Computed values

Within GGA-PBEsol, tetragonal Al1 B1 Ga2 N4 (space group P-42m, tetragonal) is found to have a static k value of 10.3.
Within r²SCAN, rhombohedral Cr2Se3 (chromium(III) selenide) (space group R-3c, rhombohedral) is found to have a volume per atom of 20.0 Å^3/atom. Experiment gives Cr2Se3 (R-3) a volume of 19.49 Å³/atom (diffraction).
cubic Fe1 N1 Sc3 (space group Pm-3m, cubic) was studied in SCAN, where its formation energy from the elements equals -0.82 eV per atom.
Within GGA-PBEsol, tetragonal Be2 Cu1 Sc1 Te4 (space group I-42m, tetragonal) is found to have a static k value of 11.4.
Within r2SCAN+SOC, beta-WB (space group Cmcm) (+1% uniaxial strain along [001]) is found to have a volume per atom of 10.4 Å^3/atom. Experimentally, unstrained WB (I41/amd) has a volume of 10.27 Å³/atom (diffraction).
Within rVV10, Y2Sc2CSb2 (space group I4/mmm) is found to have an electronic density of states near the Fermi level (within about 0.2 eV) of 0.960 states/eV per atom.
monoclinic Mg2 Mo1 O8 Sc2 W1 (space group C2/m, monoclinic) (uniaxial [010] strain of +1.5%, laterally clamped) was studied in GGA-PBEsol (remark: not the ground state; without LO-TO splitting), where its top zone-centre optical mode equals 649 cm⁻¹.
Within HSE06, tetragonal barium peroxide (space group I4/mmm, tetragonal) (applied [001]–[110] shear of +2.4%) is found to have a theoretical energy band gap of 3.85 eV.
Within r²SCAN, monoclinic Mg2 N3 V1 (space group C2/c, monoclinic) is found to have a volume per atom of 11.1 Å^3/atom.
Within r2SCAN+D3(BJ), SrGa2O4 (space group C2) (on the lattice of SrAl2O4) is found to have a direction-averaged optical dielectric constant of 3.212 and an orientationally averaged refractive index in the long-wavelength limit of 1.792.
Within GGA-PBEsol, Y2PdAg (space group P4/mmm) (remark: doubtful) is found to have an electronic density of states near the Fermi level (within about 0.2 eV) of 0.701 states/eV per atom.
Within GGA-PBEsol, orthorhombic Al1 B3 P2 Sb2 (space group Cmm2, orthorhombic) (remark: without LO-TO splitting) is found to have a top zone-centre optical mode of 619 cm⁻¹.
Within MGGAC, ilmenite-type MnNiO3 (space group R-3) (-1% biaxial strain in the (0001) plane) is found to have a net magnetization of 0.20 μB/atom. Experimentally, unstrained MnNiO3 (ilmenite, R-3) has a saturation moment per atom of 0.14 μB (approximate, per formula unit).
tetragonal Hf3 Si2 (space group P4/mbm, tetragonal) (-3% isotropic strain within the (110) plane) was studied in HSE03, where its electronic density of states near the Fermi level (within about 0.2 eV) equals 0.565 states/eV per atom, its E_strain equals 30.95 meV per atom and its avg. in-plane stress (+ = tension) equals -9.327 GPa.
Within PET-MAD-S 1.6+D3(BJ) (machine-learned potential), rhombohedral Cs1 S2 Sc1 (space group R3m, rhombohedral) is found to have a volume per atom of 25.5 Å^3/atom.
tetragonal As2 Co2 K1 (space group I4/mmm, tetragonal) was studied in r²SCAN (remark: without LO-TO splitting), where its top zone-centre optical mode equals 321 cm⁻¹.